DFT results

Task: estimate the PBEsol+D3 result for ordered In0.5Ga0.5Se (space group R3m) (+3% equibiaxial strain in (0001), other strain components zero).
Answer: energy relative to the unstrained cell 13.58 meV/atom and mean in-plane stress, positive in tension 2.829 GPa

Q: What does PBEsol give for AgGaO4Zn2 (space group P2/m)?
A: The density is 6.862 g/cm³, the mean distance to the nearest neighbour is 2.008 Å, the lattice constant a is 5.406 Å, the lattice constant b is 2.958 Å, the lattice constant c is 6.243 Å and the β of the conventional cell is 115.5 °.

Task: estimate the MACE-MPA-0 (machine-learned potential) result for Nb2O6Sr (space group P4/mmm).
Answer: formation energy -2.91 eV per atom

Q: What does r²SCAN give for Pd3PtSi4 (space group Pm) (+3.6% (010) biaxial strain)?
A: The lattice constant a is 5.780 Å, the lattice constant b is 3.335 Å, the lattice constant c is 6.295 Å, the density is 8.575 g/cm³, the mean distance to the nearest neighbour is 2.461 Å and the shortest distance from Si to its first shell of neighbours is 2.447 Å.

Q: What does PBEsol give for AlC2Hf (space group P4/mmm)?
A: The density of states within about 0.2 eV of the Fermi level is 0.590 states/eV per atom and the mean Fermi velocity is 4.406 10⁵ m/s.

Task: estimate the GFN1-xTB (tight binding) result for ordered Zr0.2Ti0.8N (space group Immm) (3 GPa).
Answer: volume 9.2 Å³ per atom

Q: What does LDA give for a two-dimensional crystal of PtS8Sn2V?
A: The density of states within about 0.2 eV of the Fermi level is 0.299 states/eV per atom, the spin polarisation near the Fermi level is 90.65 % and the largest spin moment on one atom is 0.847 μB.

Task: estimate the PBEsol result for CSi (space group P3m1).
Answer: volume 10.4 Å³ per atom
As measured, CSi (R3m) has a volume of 10.33 Å³/atom (diffraction).

Q: What does HSE06@PBE give for ordered LiTa0.5Nb0.5O3 (space group R3) (+2% (0001) biaxial strain)?
A: The calculated band gap is 5.39 eV.

Q: What does PET-OMAD-S (machine-learned potential) give for N4PSc5 (space group C2/m)?
A: The bulk modulus is 148 GPa.

Task: estimate the MACE-MPA-0 (machine-learned potential) result for NiPZr2 (space group P21/m) (+2.4% (001) biaxial strain).
Answer: volume 17.1 Å³ per atom

Task: estimate the PBEsol result for AgHfTi (space group I4mm) (+0.5% (100) biaxial strain).
Answer: density of states within about 0.2 eV of the Fermi level 0.514 states/eV per atom, mean Fermi velocity 3.986 10⁵ m/s, energy relative to the unstrained cell 0.477 meV/atom and mean in-plane stress, positive in tension 1.003 GPa

Q: What does PBEsol give for BiInS3 (space group P21/m)?
A: The formation energy is -0.49 eV per atom.

Task: estimate the r²SCAN result for AlLuN4Sc2 (space group I-4m2).
Answer: volume 11.3 Å³ per atom

Q: What does r²SCAN give for Hf2O9Pb3Sn (space group Cm)?
A: The calculated band gap is 3.51 eV.

Q: What does PBEsol give for Sc2GaAl2Sb5 (space group Imm2)?
A: The calculated band gap is 0.70 eV.

Task: estimate the PBEsol result for ordered Sc0.5In0.5N (space group R-3m) (-0.5% (0001) biaxial strain).
Answer: volume 11.9 Å³ per atom

Q: What does PBEsol give for cubic perovskite Br3CsSn?
A: The volume is 38.2 Å³ per atom.

Q: What does PBEsol give for P6Ta5 (space group P63/mcm) (+2.25% (10-10) biaxial strain)?
A: The lattice constant c is 11.87 Å, the density is 9.794 g/cm³, the mean distance to the nearest neighbour is 2.498 Å, the shortest distance from Ta to its first shell of neighbours is 2.496 Å, the longest distance from Ta to its first shell of neighbours is 2.596 Å and the strain normal to the (10-10) plane is -1.468 %.

Q: What does PBE+D3(BJ) give for ordered SnSe1.25S0.75 (space group Cm) ([001] axis strained by +4.5%, remaining dimensions unchanged)?
A: The lowest optical phonon at the zone centre (negative if imaginary) is 58.64 cm⁻¹.

Q: What does PET-MAD-S 1.6 (machine-learned potential) give for ordered CdS0.25Se0.5Te0.25 (space group Cm) (-1% uniaxial strain parallel to [010])?
A: The volume is 29.3 Å³ per atom.

Task: estimate the PBE result for MgZnGa4O8 (space group F-43m) (+2.4% biaxial strain in the (110) plane).
Answer: calculated band gap 2.27 eV
As measured, unstrained MgZnGa4O8 (alloy, Fd-3m) has a band gap of 4.75 eV (optical absorption).

Q: What does PBE give for Rb2AuMnCl6 (space group P-3m1)?
A: The density is 3.721 g/cm³, the mean distance to the nearest neighbour is 2.726 Å, the lattice constant a is 7.181 Å, the lattice constant c is 6.352 Å and the mean distance from the Rb site to its 12 nearest neighbours is 3.705 Å.

Task: estimate the PBEsol result for B2 TiZn (space group Pm-3m) (remark: without LO-TO splitting).
Answer: highest zone-center phonon frequency 234 cm⁻¹